Simulation summary

ordered CsPbI0.5Cl1.5Br in Fmmm
functional: DFT (PBEsol)
density: 4.544 g/cm³
mean distance to the nearest neighbour: 3.119 Å
lattice constant a: 11.20 Å
lattice constant b: 11.78 Å
lattice constant c: 11.90 Å
mean distance from Cl to its 2 nearest neighbours: 2.810 Å

TaWMo, slab cut parallel to the (100) plane, approximately 8 Å thick, indexed in the unit cell of the ordered structure
functional: DFT (PBEsol)
density of states within about 0.2 eV of the Fermi level: 0.979 states/eV per atom

AlBSb2 in R3m
functional: DFT (r2SCAN)
lattice constant a: 4.034 Å
lattice constant c: 20.31 Å

(100)-oriented ordered Sn0.5Si0.5O2 surface in I-4, film 8.0 angstroms in thickness
functional: hybrid DFT (HSE06)
calculated smallest direct gap: 4.793 eV

(11-20)-oriented ordered ZnS0.4Se0.4Te0.2 surface in R3m, film 4.0 angstroms in thickness
functional: MACE-MPA-0 (machine-learned potential)
surface energy: 0.2 J/m²

FeCoNi, slab cut parallel to the (010) plane, thickness ≈ 9 Å, indices referred to the ordered cell, Ru substituted for the outermost Fe
functional: DFT (PBE)
work function: 4.9 eV

CoPtGeSi in P4mm
functional: DFT (PBEsol)
remark: doubtful
density of states within about 0.4 eV of the Fermi level: 0.526 states/eV per atom

(11-20)-oriented wurtzite ZnTe surface, film 8.5 angstroms in thickness
functional: HSE06@PBE
electron affinity: 2.9 eV
experiment: ZnTe (F-43m): electron affinity 3.53 eV

Pb3S2Se in P-3m1
functional: SevenNet-0 (machine-learned potential)
volume: 28 Å³ per atom

Hf2Ti2NbC4N in Imm2
functional: SevenNet-0 (machine-learned potential)
transverse speed of sound in a polycrystal: 3.909 km/s
elastic Debye temperature: 577.6 K

La2GaAlO6 in I4/m
functional: DFT (LDA)
hole mass (harmonic mean over directions): 1.206 m_e

(11-20)-oriented alpha-GeTe surface, film 8.3 angstroms in thickness
functional: DFT (PBEsol)
mean distance to the nearest neighbour: 2.771 Å
distance between the film's outermost nuclei: 6.463 Å
shortest distance between two atoms: 2.769 Å

Ta2TiVO8 in Cm
functional: rev-vdW-DF2
calculated band gap: 0.0 eV

LiCuS2 in Pnnm, (100) surface, 8.8 Å film
functional: DFT (PBE)
remark: doubtful: it includes the strain energy of another functional's geometry
surface energy: 0.2 J/m²

(100)-oriented Si3CGe2 surface in Imm2, film 3.6 angstroms in thickness
functional: PET-MAD-S 1.6 (machine-learned potential)
surface energy: 1.0 J/m²

(100)-oriented BaCdPF surface in P4/nmm, film 6.4 angstroms in thickness
functional: BLYP
calculated smallest direct gap: 0.957 eV

AgPS3 in C2/m
functional: DFT (r2SCAN)
mean distance from P to its 4 nearest neighbours: 2.060 Å

In2AlP2Sb in Imm2, Ge_{Sb}, on 1 of 5 sublattice sites
functional: DFT (PBEsol)
calculated gap between filled and empty levels: 0.000 eV

(110)-oriented Fe surface in Fm-3m, film 9.6 angstroms in thickness
functional: DFT (PBE)
remark: doubtful: it includes the strain energy of another functional's geometry
surface energy: 3.2 J/m²
experiment: Fe (Im-3m): mean surface energy 2.1 J/m² (generally measured just below the melting point)

ordered YSc1.5Al0.5N3 in C2/m, neutral V_{N} (site 1 of 2), relative to the pure elements, supercell of 36 atoms
functional: MACE-MPA-0+D3(BJ) (machine-learned potential)
formation energy: 3.0 eV

ordered Hf0.5Zr0.5SiO4 in I-4, N_{O} (site 1 of 2), on 1 of 16 sublattice sites
functional: DFT (PBEsol)
calculated widest gap near the Fermi level: 2.853 eV
calculated gap between filled and empty levels: 0.895 eV

α-TiBr3, neutral O_{i}, 32-atom supercell
functional: PBE+D3(BJ)
density of states within about 0.4 eV of the Fermi level: 0.499 states/eV per atom
spin polarisation near the Fermi level: 86.27 %
net spin moment of the cell: 6 μB
largest spin moment on one atom: 0.795 μB

tetragonal WSi2
functional: AM05
density of states within about 0.2 eV of the Fermi level: 0.084 states/eV per atom

HfSiSn2O8 in Immm
functional: AM05
electron effective mass: 0.28 electron masses

1T-SnSe2, 2D form, 5 ML
functional: PBE+D3(BJ)
ionization energy: 5.8 eV

Sn3S2Te2Se2, sheet
functional: PET-OMat-S (machine-learned potential)
remark: doubtful: the cell and its end members may not have kept one structure
energy of mixing from Sn3S2Se4 and Sn3S2Te4 as such sheets: -6.478 meV/atom

(001)-oriented beta-FeB surface in Pnma, film 6.0 angstroms in thickness
functional: DFT (PBE)
work function: 4.7 eV
experiment: FeB (Pnma): work function 3.6 eV

MgAl2SiO6 in P-3m1, neutral V_{Mg}, 40-atom supercell
functional: hybrid DFT (HSE06)
calculated widest gap near the Fermi level: 1.434 eV
calculated gap between filled and empty levels: 0.000 eV
net spin moment of the cell: 2 μB
largest spin moment on one atom: 0.312 μB

(001)-oriented fcc La surface in Fm-3m, film 10.3 angstroms in thickness
functional: DFT (LDA)
remark: doubtful
density of states within about 0.2 eV of the Fermi level: 1.879 states/eV per atom

HfTaSi2 in P4/mmm, neutral V_{Si} (next to 4 Hf and 2 Ta), relative to the pure elements, supercell of 32 atoms
functional: MACE-MPA-0 (machine-learned potential)
formation energy: 1.5 eV

La2YLuO6 in P3m1
functional: DFT (PBEsol)
calculated smallest direct gap: 4.140 eV

PtAu in P-6m2, (11-20) surface, 4.2 Å film
functional: EAM (force field)
surface energy: 0.8 J/m²